* CuY2KS4 [Cmcm]: r²SCAN volume 22.7 Å3/atom [measured: volume = 22.50 Å³/atom (diffraction)]
* GaLa3I3 [I4_132]: r2SCAN+rVV10 volume 36.7 Å3/atom [measured: volume = 36.29 Å³/atom (293 K, diffraction)]
* Ta3YN6 [P2_1/m]: r²SCAN volume 11.3 Å3/atom
* HgMgTe2 [I-42d]: r²SCAN volume 34.6 Å3/atom
* CoTa2B2 [P4/mbm]: r²SCAN volume 11.2 Å3/atom
* Th2OsSn [Fm-3m]: r2SCAN+rVV10 volume 25.3 Å3/atom
* CaSn4Te5 [R-3m]: r2SCAN+rVV10 volume 32.0 Å3/atom
* C4H6O3N2 [P2_12_12_1]: r2SCAN+D4 volume 9.0 Å3/atom [measured: volume = 9.56 Å³/atom (293 K, diffraction)]